Simulation summary

Compound & Symmetry & System & Functional & Remark & Result & expt. \\
\hline
BaPbTi2O6 & P4mm & - & GGA-PBE & - & mean atomic volume 14.3 Å³ per atom & - \\
PbSrO2 & R-3m & at a pressure of 4 GPa & GGA-PBEsol & - & isotropic shear modulus μ (Hill approximation) 56.79 GPa; Hill-averaged Young's modulus 146.8 GPa; single-crystal elastic constant C11 189.4 GPa; single-crystal elastic constant C12 72.36 GPa; single-crystal elastic constant C13 89.64 GPa & - \\
CaHBr & P6_3/mmc & lattice fixed to that of CaHI & WC & - & theoretical direct gap Eg,dir 3.718 eV & - \\
α-quartz GeO2 & P3_221 & - & HSEsol & - & theoretical direct gap Eg,dir 5.312 eV & band gap 6.6 eV (hexagonal, quartz type) \\
ReMo2WSe8 & Pmm2 & biaxial ε∥ = +2%, (010) plane & PBE+D3(BJ) & - & longest W bond length in the first coordination shell 2.541 Å; (010) out-of-plane strain -1.060 % & - \\
Na6SbPTe8 & Amm2 & - & r2SCAN meta-GGA & - & formation energy -0.64 eV atom⁻¹ & - \\
FeKCl3 & Pnma & biaxial ε∥ = +1.5%, (010) plane & DFT-LDA & - & total magnetic moment per atom 0.80 μ_B/atom & - \\
CoIrSi2 & Pmn2_1 & - & GGA-PBE & - & mean atomic volume 13.1 Å³ per atom & - \\
Na3AuO2 & R-3c & - & MACE-MPA-0+D3(BJ) (machine-learned potential) & - & formation energy -1.16 eV atom⁻¹ & - \\
Ge3SSe2 & Immm & - & DFT-LDA & - & lowest optical phonon frequency at Γ (imaginary shown as negative) -107.1 cm-1 & - \\
2H-WSe2 & - & - & PBE+D3(BJ) & without LO-TO splitting & maximum zone-center phonon frequency (no LO-TO splitting) 305 cm-1 & highest zone-centre phonon 310 cm⁻¹ (resonant Raman scattering) \\
In5GaP6 & Cm & - & PET-MAD-S 1.6 (machine-learned potential) & - & isotropic shear modulus μ (Hill approximation) 33.29 GPa; Hill-averaged Young's modulus 85.56 GPa & - \\
Pt3CoGe4 & Pm & +2.25% biaxial (001) strain at constant perpendicular cell length & GGA-PBE & - & density of states within about 0.2 eV of the Fermi energy 0.393 states/eV per atom; strain energy 15.84 meV/atom; average of the two in-plane principal stresses (tension taken as positive) 6.857 GPa & - \\
rammelsbergite (NiAs2) & - & - & PET-OMat-S (machine-learned potential) & - & lowest optical phonon frequency at Γ (imaginary shown as negative) 123.1 cm-1 & - \\
AlB2N2P & Cm & -1.5% [001] uniaxial strain, lateral dimensions fixed & PBE+D3(BJ) & - & mean NN distance 1.586 Å; shortest center-to-vertex distance in the Al coordination polyhedron 1.786 Å & - \\
PtMnTe2 & Pmma & +2% [100] uniaxial strain, lateral dimensions fixed & GGA-PBE & - & total magnetic moment per atom 0.82 μ_B/atom & - \\
Mo & P6_3/mmc & - & PBE+SOC & - & density of states within about 0.2 eV of the Fermi energy 1.343 states/eV per atom; average band velocity magnitude at EF 4.941 10⁵ m/s; ΔE vs. BCC 438.9 meV/atom & - \\
SnO & Pmn2_1 & +2% [001] uniaxial strain, lateral dimensions fixed & rSCAN & - & conduction-band effective mass 0.33 m_0 & - \\
Heusler SnNi2Mn & - & - & revPBE+SOC & - & density of states within about 0.2 eV of the Fermi energy 0.644 states/eV per atom; average band velocity magnitude at EF 4.499 10⁵ m/s; largest atomic spin magnetic moment 3.599 μ_B & - \\
CoV4Zr9 & P6_3/mmc & - & GGA-PBE & - & lattice constant a 8.847 Å; lattice parameter c 8.045 Å & - \\
W4SSe7 & Pm & biaxial ε∥ = -0.5%, (001) plane & PBE+D3(BJ) & - & lattice constant a 5.624 Å; lattice parameter b 3.248 Å; lattice parameter c 12.75 Å; density ρ 9.410 g/cm³; mean NN distance 2.500 Å; shortest center-to-vertex distance in the W coordination polyhedron 2.407 Å & - \\
AlInNSb & Cm & biaxial ε∥ = +2%, (010) plane & DFT-LDA & doubtful: the k-mesh, or the interpolation on it, may be too coarse & strain energy 3.384 meV/atom; average of the two in-plane principal stresses (tension taken as positive) 1.373 GPa & - \\
Pd2CoTi3Ge3 & Amm2 & - & SevenNet-0 (machine-learned potential) & - & mean atomic volume 15.2 Å³ per atom & - \\
BiSbSe2Te & - & isolated sheet, biaxial in-plane strain ε = +1% & SCAN & - & E_vac − E_VBM 5.90 eV & - \\